triclinic K5 Na7 O6 (P1, triclinic) (NSP calculation) was studied in r2SCAN, where its density equals 2.33 g/cc and its E_coh equals 2.83 eV atom⁻¹.

rhombohedral sodium gallate (R-3m, rhombohedral) was studied in DD-r2SCANH with spin-orbit coupling, where its offset of the lowest direct gap above the band gap computed with DD-r²SCANH equals 0.21 eV.

rhombohedral Ag1 B2 O6 Ta1 (R-3, rhombohedral) was studied in r2SCAN, where its modulus of rigidity equals 36 GPa and its Young's modulus (Y) equals 96 GPa.

Within r2SCAN, monoclinic Cr3 Fe1 S6 (P21/m, monoclinic) is found to have a density of 3.63 g/cc, a ΔE vs. competing phases of 49 meV per atom and an E_coh of 4.16 eV atom⁻¹.

Within GW (G0W0 from r2SCAN), trigonal calcium silicofluoride (P312, trigonal) (start: r²SCAN) is found to have a calculated band gap of 13.10 eV.

Within PBE, Ba2Er2Se3S2 (Cmc21) (remark: 4f moments left out) is found to have a net magnetization of 0.00 μB per atom.

Within r2SCAN, hexagonal Nd1 Rh1 Sb1 (P-62m, hexagonal) is found to have an average volume per atom of 22.3 A^3/atom.

Within r2SCAN, Cr3ZnC (R-3m) is found to have a density of 6.21 g/cc, an E_coh of 3.83 eV atom⁻¹ and a total DOS at the Fermi energy of 0.26 per eV per atom.

rhombohedral Cd4 Ga1 Sb1 Te4 (R3m, rhombohedral) was studied in r2SCAN+D3, where its ΔE vs. competing phases equals 31 meV per atom.

Within PBE, HfOTe (P4/nmm) is found to have a density of 8.25 g/cc, a ΔE vs. competing phases of 63 meV per atom and an E_coh of 6.06 eV atom⁻¹.

monoclinic Br2 Cl10 Cr3 Cs4 (Cm, monoclinic) (transition: Curie) was studied in r2SCAN+U fit to orders, where its θCW (fit to energies of magnetic configurations) equals 69 K.

Within PBE, rhombohedral Be3 Nb1 (R-3m, rhombohedral) is found to have a density of 4.73 g/cc, a ΔE vs. competing phases of -41 meV per atom, an E_coh of 4.78 eV atom⁻¹ and a total DOS at the Fermi energy of 0.31 per eV per atom. Experimentally, Be3 Nb1 (R-3m) has a density of 4.726 g/cm³ (X-ray density).

tetragonal Ba1 Eu2 O5 Pd1 (P4/mbm, tetragonal) was studied in PBEsol, where its ΔE(f → empty bands) in the Hubbard-I limit equals 7.6 eV.

monoclinic Mg3 O4 V1 (P21/m, monoclinic) was studied in r2SCAN, where its calculated direct gap Eg^dir equals 1.90 eV.

monoclinic Co1 Fe1 P2 (P21/c, monoclinic) was studied in r2SCAN, where its average volume per atom equals 11.2 A^3/atom.

rhombohedral digadolinium carbide (R-3m, rhombohedral) was studied in r2SCAN, where its net magnetization equals 5.17 μB per atom. In the lab, it shows a saturation moment per atom of 5.2 μB (anti-CdCl2-type layered rhombohedral, single crystal, 2 K, vibrating sample magnetometry).

Within r2SCAN+U, Ca3YMn3O9 (P1) is found to have an average volume per atom of 12.5 A^3/atom.

tetragonal trinickel silicide (I-4, tetragonal) was studied in r2SCAN, where its ΔHf equals -0.36 eV atom⁻¹. In experiments on Ni3Si (L12, Pm-3m), the formation enthalpy is -148.5 kJ/mol.

Within r2SCAN, monoclinic Cs2 Fe3 Na1 O6 (C2, monoclinic) is found to have a density of 4.45 g/cc and an E_coh of 4.54 eV atom⁻¹.

Within r2SCAN+U, trigonal F9 K2 Ni3 (P-3m1, trigonal) is found to have a density of 3.90 g/cc and a total DOS at the Fermi energy of 0.136 per eV per atom.

Within r2SCAN+rVV10, rhombohedral Nb1 O6 Sc1 Sn2 (R3m, rhombohedral) is found to have a density of 5.72 g/cc, a ΔE vs. competing phases of 125 meV per atom and an E_coh of 6.01 eV atom⁻¹.

Within HSE06, Li4SiO4 (Cmcm) is found to have an average volume per atom of 8.9 A^3/atom.

Within r2SCAN+U, Co2O(PO4) (I41/amd) is found to have a maximum on-site magnetic moment of 2.59 Bohr magnetons, a saturation magnetisation μ_0M_s of 0.00 T, a modulus of the electron spin polarization P(EF) of 0.0 % and a lowest energy among non-FM spin configurations, referenced to FM of -25 meV per magnetic atom.

Within PBE, tetragonal Al1 K1 Se2 (I-42d, tetragonal) is found to have an average volume per atom of 29.8 A^3/atom.